Calculations on zircon-type ScVO4 (space group I41/amd) with r2SCANh, of the electrons alone, at long wavelengths yield a birefringence Δn of 0.177 and a refractive index of 2.100.
With GGA-PBEsol, we obtain for LiNbO3-type ZnSnO₃ a compression modulus of 183 GPa.
Calculations on AlS (space group R3m) with r2SCAN+rVV10 yield a compression modulus of 35 GPa.
Calculations on SnSi2Te6 (space group C2/c) with r2SCAN+rVV10 yield a magnetic moment per atom of 0.00 μB/atom.
With r²SCAN, we obtain for LiMgIn (space group P63/mmc) a mean atomic volume of 20.3 Å3/atom.
With r²SCAN, we obtain for the (13-1) surface of Ni2GaS3 (space group Cc) a surface formation energy of 0.60 J m⁻².
Calculations on RbAl(SeO₄)₂ (space group P3̄m1) with HSE yield a calculated smallest direct band-gap energy Eg,dir of 5.27 eV and a bandgap calculated with spin–orbit coupling (SOC) of 5.24 eV.
Calculations on Ca4Al6O12Te (space group I-43m) with DD-r2SCANH with spin-orbit coupling yield a bandgap difference (lowest direct − fundamental, DD-r2SCANH) of 0.00 eV.
Calculations on Li₄MnGeO₆ (space group C2) with r2SCAN+U yield a G of 90 GPa and a Young's modulus E of 217 GPa.
With r²SCAN, we obtain for dolomite-type BaSn(BO₃)₂ a magnetic moment per atom of 0.00 μB/atom.
Experimentally, Cd4ZnTe5 (alloy, F-43m) has a band gap of 1.57 eV (300 K, optical transmission cut-on). With r2SCAN+rVV10, we obtain for Cd₄ZnTe₅ (space group R3m) a calculated band gap Eg of 1.15 eV.
With r2SCAN+rVV10, we obtain for La₄SnBi₂ (space group I4̄2d) a maximum local magnetic moment of 0.19 Bohr magnetons, a μ_0M_s of 0.09 T, an absolute value of the spin polarization at EF of 51 % and a min(E_non-FM) − EFM of 6 meV per magnetic atom.
Calculations on RbZnBr3 (space group Cmc21) with r2SCAN+rVV10 yield a G of 6 GPa and a Young's modulus E of 17 GPa.
Calculations on Cs₂SnSe₃ (space group C2/m) with HSE yield a calculated smallest direct band-gap energy Eg,dir of 2.81 eV, a density ρ of 4.08 g/cm3 and a formation energy ΔEcp relative to the most competing phases of -35 meV atom⁻¹.
Calculations on MgCd2Se3 (space group Imm2) with at 0 K, r2SCAN yield a largest component of the clamped Pockels tensor of 3.66 pm/V, a maximum ratio of clamped n³r to the dielectric constant in the field direction of 5.53 pm/V and a clamped n³r along the optimal direction of 48.0 pm/V.
With r²SCAN, we obtain for La₂Pt₃Si (space group P2₁/m) a density ρ of 11.46 g/cm3, a formation energy ΔEcp relative to the most competing phases of 53 meV atom⁻¹, an atomisation energy per atom of 6.11 eV/atom and a N(EF) of 0.53 per eV per atom.